First-principles data

formula	space group	system	functional	remark	ω_max(Γ) [cm^-1]	measured
tetragonal Ge9Si	I-4m2, No. 119	[100], [001] shear strain component = +2.25%	PET-OMAD-S (machine-learned potential)	without LO-TO splitting	382	-
CdZnS2	P3m1	+1% biaxial strain in the (0001) plane, other dimensions held	GGA-PBEsol	without LO-TO splitting	327	-
w-BN	P6_3mc, No. 186	-1.5% [11-20] uniaxial strain	GGA-PBEsol	without LO-TO splitting	1126	unstrained BN (hexagonal, AA' stacking, P63/mmc): highest zone-centre phonon = 1367 cm⁻¹ (infrared spectroscopy)
rhombohedral HfSiC2	R3m, No. 160	under uniaxial strain of +1.5% in the [1-100] direction, other dimensions fixed	GGA-PBE	without LO-TO splitting	754	-
In3Ga2AlAs6	C2	-	PET-OMat-S (machine-learned potential)	without LO-TO splitting	317	-
tetragonal In2GaP3	I-4m2, No. 119	-	DFT-LDA	without LO-TO splitting	351	-
cubic ZnTe	-	-	GGA-PBEsol	without LO-TO splitting	182	highest zone-centre phonon = 177 cm⁻¹ (zinc blende, single crystal, 300 K, off-resonance Raman)
trigonal AuAg2	P-3m1, No. 164	-	DFT-LDA	without LO-TO splitting	175	-
cubic Cs2YAgF6	Fm-3m, No. 225	+1.5% biaxial strain parallel to (110)	GGA-PBE	without LO-TO splitting	458	-
Ge3Si	P-4m2	+3% shear strain between [100] and [001]	PET-OMat-S (machine-learned potential)	without LO-TO splitting	386	-
cubic KSrIn3P4	P-43m, No. 215	-	GGA-PBE	without LO-TO splitting	359	-
TaSi3C4	Cm	-	PET-OMAD-S (machine-learned potential)	without LO-TO splitting	1094	-
Sn3Ge5	P3m1	at 0.5 GPa	GFN1-xTB (tight binding)	without LO-TO splitting	239	-
rhombohedral Bi2S3	R-3m, No. 166	+0.75% biaxial strain parallel to (0001)	r2SCAN+D3(BJ)	without LO-TO splitting	266	-
cuprite (Cu2O)	-	+3% [110] uniaxial strain	GGA-PBEsol	without LO-TO splitting	668	unstrained Cu2O (Pn-3m): highest zone-centre phonon = 79 meV (Γ4- (Γ15-) mode)
Sc2AlN3	I4/mmm	+3% uniaxial strain along [110], other dimensions held	r2SCAN meta-GGA	without LO-TO splitting	732	-